Q: What does HSE06+D3(BJ) give for SnZr₃SSe₇ [P3m1]?
A: The volume is 23.7 A^3/atom.

Task: estimate the MACE-MPA-0 (machine-learned potential) result for Ta2Ti3Ni [R-3m].
Answer: volume 16.0 A^3/atom

Q: What does r²SCAN give for CaPdAu [Imma]?
A: The volume is 19.9 A^3/atom.

Task: estimate the HSE result for ordered In₀.₅Al₀.₂₅Ga₀.₂₅Te [I4̄2m].
Answer: volume 30.9 A^3/atom

Q: What does GGA-PBEsol give for ordered GaP₀.₇₅Sb₀.₂₅ [P3m1]?
A: The volume is 22.0 A^3/atom.

Task: estimate the MACE-MPA-0 (machine-learned potential) result for YAuGa [P6₃/mmc].
Answer: volume 21.2 A^3/atom

Task: estimate the r²SCAN result for DyFe2O6 [P-31m].
Answer: volume 11.0 A^3/atom

Q: What does r2SCAN+rVV10 give for SrGe2Br6 [C2/m]?
A: The volume is 31.7 A^3/atom.

Experiment gives CuInSe2 (I-42d) a volume of 24.24 Å³/atom (diffraction).
Task: estimate the DFT-LDA result for CuInSe₂ [R3m].
Answer: volume 23.2 A^3/atom

Q: What does PET-OMat-S+D3(BJ) (machine-learned potential) give for AlBP₂ [R3m]?
A: The volume is 15.7 A^3/atom.

Task: estimate the PET-OMat-S (machine-learned potential) result for ordered In₀.₅Al₀.₅P₀.₂₅As₀.₇₅ [P4̄m2].
Answer: volume 25.7 A^3/atom

Task: estimate the r²SCAN result for CuPd2 [I4/mmm].
Answer: volume 13.9 A^3/atom

Q: What does MS-B86bl give for TiZn₂Sb [P4/mmm]?
A: The volume is 17.2 A^3/atom.

Q: What does BEEF-vdW give for AgAlSTe [Cc]?
A: The volume is 26.7 A^3/atom.

Q: What does HSE give for ZnZrBi [P4/nmm]?
A: The volume is 22.7 A^3/atom.

Task: estimate the SevenNet-0 (machine-learned potential) result for Sr₂AuGa₃ [P6̄m2].
Answer: volume 26.4 A^3/atom